First-principles data

1. tetragonal Ca1 In4 La3 [I4mm, #107]: DFT-PBEsol a-axis length 7.173 Å, c 8.921 Å, crystallographic density D$_x$ 6.628 g/cm3, average nearest-neighbour interatomic distance 3.216 Å
2. Ga3Al3NAs5 [Pmm2]: DFT-PBE a-axis length 3.933 Å, lattice parameter b 3.933 Å, c 16.52 Å, crystallographic density D$_x$ 4.410 g/cm3, average nearest-neighbour interatomic distance 2.381 Å, shortest Ga nearest-neighbour distance 2.173 Å
3. rhombohedral C3 Ge2 Si5 [R3m, #160]: DFT-PBEsol a-axis length 3.501 Å, c 43.26 Å, crystallographic density D$_x$ 3.489 g/cm3, average nearest-neighbour interatomic distance 2.051 Å, shortest Ge nearest-neighbour distance 1.993 Å, maximum first-shell bond length around germanium 2.348 Å
4. rhombohedral Mg3 Pb5 S7 Se1 [R3m, #160], (0001) biaxial strain, ε = +1.6%: DFT-r2SCAN a-axis length 4.076 Å, c 79.82 Å, crystallographic density D$_x$ 6.127 g/cm3, average nearest-neighbour interatomic distance 2.851 Å, shortest Mg nearest-neighbour distance 2.699 Å, maximum first-shell bond length around magnesium 2.788 Å
5. orthorhombic Al2 Ru1 [Fddd, #70]: DFT-r2SCAN a-axis length 4.706 Å, lattice parameter b 7.979 Å, c 8.783 Å, crystallographic density D$_x$ 6.244 g/cm3, average nearest-neighbour interatomic distance 2.570 Å [expt.: a = 8.011, b = 4.716, c = 8.788 Å (orthorhombic TiSi2 type, ceramic, powder XRD, on the paper's own axes), density 6.206 g/cm³ (X-ray)]
6. Ba2ScTaO6 [Amm2]: DFT-PBE a-axis length 8.393 Å, lattice parameter b 5.877 Å, c 5.888 Å, crystallographic density D$_x$ 6.822 g/cm3, average nearest-neighbour interatomic distance 2.166 Å, shortest O nearest-neighbour distance 1.958 Å
7. monoclinic Au7 Cu1 [C2/m, #12], (100) biaxial strain, ε = +1%: DFT-PBEsol a-axis length 9.860 Å, lattice parameter b 5.810 Å, c 5.016 Å, crystallographic density D$_x$ 17.82 g/cm3, average nearest-neighbour interatomic distance 2.804 Å, shortest Au nearest-neighbour distance 2.753 Å
8. tetragonal Al2 In1 N6 Sc3 [P4mm, #99], (001) biaxial strain, ε = +1.6%: DFT-PBE a-axis length 3.204 Å, c 13.01 Å, crystallographic density D$_x$ 4.821 g/cm3, average nearest-neighbour interatomic distance 2.071 Å, shortest N nearest-neighbour distance 2.020 Å, maximum first-shell bond length around nitrogen 2.428 Å
9. rhombohedral Al1 Cd1 In1 O4 [R3m, #160], at 5 GPa: DFT-PBE a-axis length 3.319 Å, c 27.10 Å, crystallographic density D$_x$ 6.133 g/cm3, average nearest-neighbour interatomic distance 1.998 Å, shortest Al nearest-neighbour distance 1.841 Å, maximum first-shell bond length around aluminum 1.917 Å
10. orthorhombic Cd1 Mg1 S4 Sn2 [Cmmm, #65], at 6 GPa: DFT-r2SCAN a-axis length 7.733 Å, lattice parameter b 10.87 Å, c 3.837 Å, crystallographic density D$_x$ 5.174 g/cm3, average nearest-neighbour interatomic distance 2.689 Å, shortest Sn nearest-neighbour distance 2.718 Å
11. orthorhombic Hf1 Mn4 O15 Pb5 [Cmm2, #35]: PBE+U a-axis length 5.534 Å, lattice parameter b 27.70 Å, c 4.136 Å
12. monoclinic Ge1 Si3 Ti1 V1 [C2, #5]: DFT-PBE a-axis length 4.758 Å, lattice parameter b 8.238 Å, c 4.880 Å, crystallographic density D$_x$ 5.080 g/cm3, average nearest-neighbour interatomic distance 2.527 Å, β angle of the conventional unit cell 119.1 degrees
13. monoclinic Al4 Co1 [C2/m, #12], at 10 GPa: DFT (LDA) a-axis length 8.909 Å, lattice parameter b 2.674 Å, c 6.366 Å, crystallographic density D$_x$ 4.312 g/cm3, average nearest-neighbour interatomic distance 2.451 Å
14. orthorhombic Hf1 Si2 Ta2 V1 [Amm2, #38], at 6 GPa: DFT (LDA) a-axis length 4.338 Å, lattice parameter b 3.432 Å, c 12.10 Å, crystallographic density D$_x$ 11.93 g/cm3, average nearest-neighbour interatomic distance 2.541 Å, average Hf-site bond length (2 nearest neighbors) 2.610 Å
15. rhombohedral antimony triiodide [R$\bar{3}$, #148]: PBE+D3(BJ) a-axis length 7.387 Å, c 20.47 Å, crystallographic density D$_x$ 5.175 g/cm3, average nearest-neighbour interatomic distance 3.017 Å, shortest I nearest-neighbour distance 3.017 Å, maximum first-shell bond length around iodine 3.049 Å [expt.: a = 7.48 Å (BiI3 type), density 4.917 g/cm³ (hexagonal, 290 K)]
16. rhombohedral Bi1 Li2 Nb1 O6 [R3, #146], [0001] axis strained uniaxially by +1.5%: DFT-PBEsol a-axis length 5.199 Å, c 14.22 Å, crystallographic density D$_x$ 6.164 g/cm3, average nearest-neighbour interatomic distance 1.971 Å, shortest O nearest-neighbour distance 1.928 Å, maximum first-shell bond length around oxygen 2.354 Å
17. Ti7C3N4 [I4mm]: DFT-PBEsol a-axis length 2.999 Å, c 29.74 Å, crystallographic density D$_x$ 5.304 g/cm3, average nearest-neighbour interatomic distance 2.110 Å, shortest N nearest-neighbour distance 2.093 Å, maximum first-shell bond length around nitrogen 2.143 Å
18. tetragonal cadmium tin phosphide [P$\bar{4}$m2, #115], at 2 GPa: DFT-PBE a-axis length 4.115 Å, c 5.990 Å, crystallographic density D$_x$ 4.798 g/cm3, average nearest-neighbour interatomic distance 2.544 Å, average Sn-site bond length (4 nearest neighbors) 2.543 Å [expt.: CdSnP2 (chalcopyrite, I-42d) at ambient pressure: density 4.853 g/cm³ (X-ray)]
19. I-gold(I) bromide, (001) biaxial strain, ε = +3%: PBE+D3(BJ) a-axis length 7.231 Å, crystallographic density D$_x$ 7.860 g/cm3, (001) out-of-plane strain -2.084 % [expt.: unstrained AuBr (I41/amd): a = 6.94, c = 9.252 Å (diffraction); unstrained AuBr (phase not stated): density 7.9 g/cm³]
20. tetragonal Br1 Cl1 K2 [P4/mmm, #123]: DFT-PBE a-axis length 4.632 Å, c 6.550 Å, crystallographic density D$_x$ 2.287 g/cm3, average nearest-neighbour interatomic distance 3.275 Å, shortest Br nearest-neighbour distance 3.275 Å, maximum first-shell bond length around bromine 3.275 Å
21. monoclinic Hf2 N3 Ti1 [C2/m, #12], [001] axis strained uniaxially by -1%: DFT-PBEsol a-axis length 13.62 Å, lattice parameter b 3.141 Å, c 6.165 Å, crystallographic density D$_x$ 11.56 g/cm3, average nearest-neighbour interatomic distance 2.166 Å, shortest Ti nearest-neighbour distance 2.127 Å
22. cubic indium monotelluride [Fm$\bar{3}$m, #225], at 3 GPa: DFT-PBE a-axis length 6.154 Å, crystallographic density D$_x$ 6.910 g/cm3, average nearest-neighbour interatomic distance 3.077 Å, shortest Te nearest-neighbour distance 3.077 Å, maximum first-shell bond length around tellurium 3.077 Å, volumetric strain -6.229 % [expt.: InTe (Fm-3m) at ambient pressure: a = 6.177 Å (298 K); InTe (tetragonal, I4/mcm) at ambient pressure: density 6.29 g/cm³]
23. cadmium oxide, freestanding sheet: DFT-PBE a-axis length 3.232 Å, average nearest-neighbour interatomic distance 2.286 Å, thickness excluding van der Waals radii 2.474 Å
24. monoclinic B1 N2 Sc1 [Cm, #8], (001) biaxial strain, ε = +1%: DFT-PBE a-axis length 15.04 Å, lattice parameter b 2.906 Å, c 5.756 Å, crystallographic density D$_x$ 3.513 g/cm3, average nearest-neighbour interatomic distance 1.714 Å, shortest B nearest-neighbour distance 1.423 Å